First-principles data

compound & space group & case & lab value & method & remark & result \\
\hline
Ti4Ge2N3 & P-3m1 & - & - & r2SCAN & - & total magnetic moment per atom 0.00 μ_B/atom \\
monoclinic AlGaO$_{3}$ & - & - & - & a fit to the RPA's screening (on r2SCAN's bands) & - & range-separation parameter μ 1.47 Å⁻¹ \\
Sn-doped HfO$_{2}$ (isolated dopant, Δμ(O) = −2 eV) & - & - & - & HSE06 & - & first-electron trap depth 0.812 eV; optical trap depth of the first electron 2.05 eV; E$_{b}$ 0.000 eV \\
H|Ge3|H at +1% strain with 6×10¹² holes per cm² & - & - & - & our DFT code (LDA, rigid bands) & - & Stark shift of the band gap -13 meV; V$_{G}$ -0.585 V; capacitive equivalent oxide thickness (CET) 1.79 nm \\
La$_{4}$Na$_{3}$K$_{3}$O$_{9}$ & R3m & - & - & LDA & - & total magnetic moment per atom 0.00 μ_B/atom \\
InAlS2 & C2/c & - & - & r2SCAN+rVV10 & - & total magnetic moment per atom 0.00 μ_B/atom \\
MgBaSiO$_{4}$ & P6$_{3}$ & - & - & r2SCAN with spin-orbit coupling, ΔSCF scaled to measurement & - & E$_{abs}$(Pb²⁺, A band) 4.96 eV \\
+0.42%-strained Si with B concentration 7×10¹³ cm⁻³ & - & - & - & VASP (PBEsol) & the next with an even envelope & energy separation to the next level 26.1 meV \\
(112)-oriented gamma-ZrH surface & P4$_{2}$/mmc & - & - & r2SCAN+rVV10 & - & γ$_{surf}$ 2.04 J/m² \\
WSe$_{2}$:Nb (N_Nb = 10^20 cm⁻³, T$_{growth}$ = 1100 °C, anion share = 0.65) & - & - & - & VASP (PBEsol with hybrid band edges) & an upper limit & log10 of the compensating charge density in cm⁻³ 12 \\
Ti$_{2}$CF$_{2}$ & R$\bar{3}$m & - & - & rev-vdW-DF2 & - & ρ$_{calc}$ 4.23 g/cm3; energy above the lowest-energy combination of other phases -50 meV/atom; electronic density of states at the Fermi level N(E$_{F}$) 0.42 per eV per atom \\
Li2ZnO2 & P-4m2 & - & - & r2SCAN & - & ρ$_{calc}$ 3.93 g/cm3; energy above the lowest-energy combination of other phases 90 meV/atom; crystal binding energy relative to isolated atoms 3.84 eV per atom \\
TaSnSe$_{2}$ & P$\bar{6}$m2 & - & - & r2SCAN & - & calculated energy gap 0.00 eV \\
Sr3H2(BH4)2F2 & P-1 & site: Sr1 & - & a calculation of Ce³⁺'s light (PBEsol ΔSCF and a learned potential's force constants) & - & width of each of the two Ce³⁺ emission bands at 300 K 392 meV \\
AlN doped with magnesium (10^19 cm⁻³) and indium (10^19 cm⁻³) at a growth temperature of 700 °C and an anion share of 1 & - & - & - & VASP (PBEsol with hybrid band edges) & - & acceptor depth 1.22 eV \\
Sn$_{2}$Cs$_{3}$Br$_{9}$ & P3m1 & - & - & r2SCAN+rVV10 & - & E$_{form}$ -1.42 eV per atom \\
NaBH4 & P42/nmc & - & NaBH4 (phase not stated): density 1.07 g/cm³ (298 K, cubic crystals) & r2SCAN & - & ρ$_{calc}$ 1.17 g/cm3; energy above the lowest-energy combination of other phases -84 meV/atom; crystal binding energy relative to isolated atoms 3.15 eV per atom \\
Zn$_{3}$P$_{2}$O$_{8}$ & P2$_{1}$/c & - & - & r2SCAN & - & total magnetic moment per atom 0.00 μ_B/atom \\
VThB$_{4}$ & Cmmm & - & - & r2SCAN & - & ρ$_{calc}$ 8.19 g/cm3; energy above the lowest-energy combination of other phases 0 meV/atom; crystal binding energy relative to isolated atoms 6.61 eV per atom; electronic density of states at the Fermi level N(E$_{F}$) 0.09 per eV per atom \\
(0001)-oriented Hf$_{2}$Mg surface & P$\bar{3}$m1 & - & - & r2SCAN+rVV10 & - & γ$_{surf}$ 1.10 J/m² \\
Ir3ZnB2 & P42/mmc & - & - & r2SCAN & - & calculated energy gap 0.00 eV \\
Sc$_{2}$NBr$_{2}$ & R$\bar{3}$m & - & - & rev-vdW-DF2 & - & barrier height for layer gliding 0.92 meV Å⁻²; sliding energy barrier (higher value if there are two interlayer gaps) 0.92 meV Å⁻² \\
BaSrPtBi & F-43m & - & - & r2SCAN & - & cell volume per atom 31.9 Å³/atom \\
HgBe2F6 & C2/c & - & - & r2SCAN+rVV10 & - & separation ΔE between the top valence band and the next lower band at the hole band edge 0.08 eV; closest approach in energy of the next band to the lowest conduction band in the vicinity of the CBM 1.20 eV; closest approach in energy of the top valence band to the next lower band around the VBM 0.00 eV; absolute CBM offset between spin channels 0.00 eV; energy separation between the VBM and the opposite-spin valence band edge 0.00 eV \\
Pd$_{2}$BaSi & Pnma & - & - & PBEsol & - & E$_{form}$ -0.72 eV per atom \\
Pb$_{2}$Cs$_{3}$F$_{11}$ & I4/mmm & - & - & DD-RSH-CAM with spin-orbit coupling & - & calculated smallest vertical gap relative to the band gap E$_{g}$, both from DD-RSH-CAM 0.00 eV \\
tetragonal W$_{5}$Si$_{3}$ & - & - & formation enthalpy -134 kJ/mol (single crystal) & r2SCAN & - & E$_{form}$ -0.16 eV per atom \\
Hg2CdF6 & I4/mmm & - & - & r2SCAN+rVV10 & - & conduction-band density of states effective mass 0.35 m0; m*$_{e}$ along the lightest axis 0.36 m0; effective electron mass m$_{n}$* in the direction of largest mass 0.36 m0; CB to CB+1 separation ΔE at the CBM k-point 2.97 eV; hole density-of-states effective mass 18.28 m0; minimum eigenvalue of the hole effective-mass tensor 9.62 m0 \\
H–Si(O)(O)–CH2–Si–Cl dimers at −1% strain & - & - & - & Quantum ESPRESSO (PBE, equivalent core) & - & Si 2p XPS shift of the right-hand atom 1.16 eV \\
CdAg$_{2}$SiS$_{4}$ & I$\bar{4}$2m & - & - & r2SCAN & - & ρ$_{calc}$ 4.51 g/cm3; energy above the lowest-energy combination of other phases 14 meV/atom; crystal binding energy relative to isolated atoms 3.47 eV per atom \\
Hg$_{4}$OF$_{6}$ & P6$_{3}$mc & - & - & r2SCAN & - & ρ$_{calc}$ 9.81 g/cm3; energy above the lowest-energy combination of other phases -1 meV/atom; crystal binding energy relative to isolated atoms 2.31 eV per atom \\
BiSCl & P2$_{1}$/m & - & - & r2SCAN+rVV10 & - & total magnetic moment per atom 0.00 μ_B/atom \\